Simulation summary

3R-moly disulfide (R3m), atomically thin sheet, 1 layer; PBE+D3(BJ); VBM depth below vacuum 5.89 eV; vs experimental value: MoS2 (2H monolayer, P63/mmc): ionisation energy = 6.02 eV (monolayer, UPS)
Ni3O4 (I4_1/amd), Cl(O) center, 1 in 16; PBEsol (remark: doubtful); lattice parameter a 5.745 angstrom; c 8.137 angstrom; mean distance between the dopant and its 4 nearest neighbours 2.240 angstrom; relative change in volume per atom 3.768 %
GaAlN2 (C222), Pb substituting for Al, under -0.5% of biaxial strain in the (110) plane ({100} on the underlying cubic axes), 1 in 8; r2SCAN; total magnetic moment per cell 0.936 μB; largest local magnetic moment (spin contribution) 0.145 μB
Mo2SSe3 (P3m1), neutral F interstitial, 24-atom cell, from the pure elements; PBE+D3(BJ) (remark: doubtful: the cells may differ in a second way, such as a distortion that only some of them made, so their differences needn't come from the stated change); defect formation enthalpy ΔHf -0.29 eV
orthorhombic germanium(II) sulfide (Pnma), atomically thin sheet, 3 layers; rev-vdW-DF2; electron affinity (EA) 3.76 eV; vs experimental value: GeS (Pnma): electron affinity = 4.11 eV (photoemission ionisation energy minus band gap)
Cu2As (P4/nmm), (001) surface, 17.8 Å film; LDA; density of states N(E) averaged over approximately EF ± 0.2 eV 0.414 states/eV per atom
Ag2PdSn (Pmmn), (100)-oriented surface, 9.2 Å film; LDA; density of states N(E) averaged over approximately EF ± 0.2 eV 0.370 states/eV per atom
Mg2O3Zn (P-3m1), Cu(Zn) center, 1 in 6; vdW-DF-C09 (remark: doubtful); calculated widest band gap in the vicinity of the Fermi level 1.074 eV
Cu6S5Se (P3m1), V(Cu)[0] center (site 1 of 6), 36-atom cell, from the pure elements; PBE; defect formation enthalpy ΔHf 0.42 eV
Bi3Ge2ScSe4Te4 (Pmm2); MACE-MPA-0 (machine-learned potential); V/N 30.8 Å^3/atom
NiTi2 (Fm-3m), V(Ni)[0] center, 24-atom cell; PW91; density of states N(E) averaged over approximately EF ± 0.4 eV 1.705 states/eV per atom
C3Ta2Zr (Immm), (001)-oriented surface, 19.3 Å film; PBE; work function 4.22 eV
CuInO2 (copper indium oxide) (P3m1), (11-20)-oriented surface, 5.1 Å film; revPBE; electron affinity (EA) 4.48 eV
ordered Mg0.5Zn0.5Te (P-4m2); PBEsol; lattice parameter a 4.401 angstrom; c 6.324 angstrom
GeN4SiSn (P2_1/m), Ge(Sn)[0] center, 28-atom cell; r2SCAN; calculated widest band gap in the vicinity of the Fermi level 1.986 eV; calculated energy gap between occupied and unoccupied states 1.986 eV
LaIn3, (111) film, about 8 Å thick, with Pb for the outermost In; PBE; density of states N(E) averaged over approximately EF ± 0.2 eV 0.503 states/eV per atom
GeSiO4 (P21), (001) surface, 7.0 Å film; HSE06@PBE; electron affinity (EA) 4.64 eV
NiAs-type PbPt, (10-10)-oriented surface, 15.2 Å film; LDA; density of states N(E) averaged over approximately EF ± 0.2 eV 0.614 states/eV per atom
α-Sn (Fd-3m), (110) surface, 9.4 Å film, hydrogen-capped; rVV10 (remark: doubtful: it includes the strain energy of another functional's geometry); E_surf with the bulk solid and H2 molecules as reference states 0.650 J/m2
CGe2Si (P-4m2), V(Ge)[0] center, 32-atom cell; TPSS; density of states N(E) averaged over approximately EF ± 0.4 eV 0.197 states/eV per atom
B1 cadmium(II) selenide, V(Se)[0] center, 32-atom cell; PBE; mean outward relaxation of the nearest neighbours around the defect 0.118 angstrom; largest displacement magnitude among host-lattice atoms 0.118 angstrom
InKTe2 (I4/mcm); PBEsol; formation energy -0.67 eV per atom
ordered MgSi0.5Ge0.5O3 (Cm); MACE-MPA-0 (machine-learned potential); Voigt–Reuss–Hill shear modulus 40.04 GPa; VRH Young's modulus 109.7 GPa; highest Γ-point phonon frequency of the simulation cell 888.0 cm-1; E_mix (ref. MgSiO3 and MgGeO3, both C2/m) 8.920 meV/atom
GdRbS2 (R-3m), (11-20)-oriented surface, 8.1 Å film; PBEsol; calculated VBM–CBM gap 1.69 eV; vs experimental value: GdRbS2 (R-3m): band gap = 3.86 eV (doped, band edge in photoluminescence excitation)